Calculated properties

[r2SCAN] AcFe2Si2 in I4/mmm: formation energy per atom = -0.39 eV atom⁻¹
[PBE] Li₃Sb in Pm-3n, No. 223: density = 3.30 g/cc, energy relative to competing phases = 25 meV atom⁻¹, cohesive energy = 2.50 eV atom⁻¹ [experimental value: Li3Sb (phase not stated): density = 3.2 g/cm³ (290 K)]
[an independent-particle absorption spectrum (r2SCAN+rVV10, shifted to HSE06's gap)] Cs₂LiAlSb₂ in Ibam, No. 72, gap: HSE06, wavelength: 589, thickness: 500: computed optical absorption edge minus bandgap = 0.38 eV, polarization-dependent absorption edge shift = 0.28 eV, α at λ = 589 nm = 3.83 per μm, theoretical maximum solar cell efficiency for a film 500 nm thick = 19.6 %, refractive index n (λ = 589 nm) = 3.36, birefringence at 589 nm = 0.515
[PBE] CsTl₄Cl₅ in P4/m, No. 83: mean atomic volume = 31.6 Å³ per atom
[HSE06] SnCl₂ in Cm, No. 8: computed minimum direct band gap = 3.94 eV [experimental value: SnCl2 (Pnma): band gap = 3.9 eV (300 K, diffuse reflectance)]
[HSE06] orthorhombic-I ZrO₂ in Pbca, No. 61: mean atomic volume = 11.2 Å³ per atom [experimental value: ZrO2 (P21/c): volume = 11.70 Å³/atom (diffraction)]
[HSE06 with spin-orbit coupling] RbNaMoO₄ in Cc, No. 9: energy gap E_g from the HSE06 hybrid functional with spin–orbit interaction = 6.38 eV, spin splitting at the top of the valence band with the HSE06 hybrid functional = 0.000 meV, Rashba parameter at the valence band maximum (HSE06) = 0.01 eV Å, conduction-band-edge spin splitting calculated with HSE06 = 1 meV, HSE06 VBM valley splitting = 0.000 meV, direct–fundamental bandgap difference ΔE_g in HSE06 with SOC = 0.03 eV
[PBE] Lu2Ni3ZnSi4 in Ibam: density = 7.79 g/cc, energy relative to competing phases = 46 meV atom⁻¹, cohesive energy = 4.87 eV atom⁻¹, N(E_F) = 0.30 per eV per atom
[HSE06] NaMn2SbTe in I41md: computed energy band gap = 1.38 eV
[RPBE] OsGe₄P₄ in P1, No. 1, compare: mixture: GGA-RPBE atomic volume = 18.98 Å³ per atom, RPBE enthalpy of formation ΔH_f at 0 K = -0.147 eV atom⁻¹
[r2SCAN] TiBeSi in P-6m2, No. 187: formation energy per atom = -0.55 eV atom⁻¹
[r2SCAN+U] MnTcO₃ in Pnma, No. 62: density = 6.21 g/cc, energy relative to competing phases = 0 meV atom⁻¹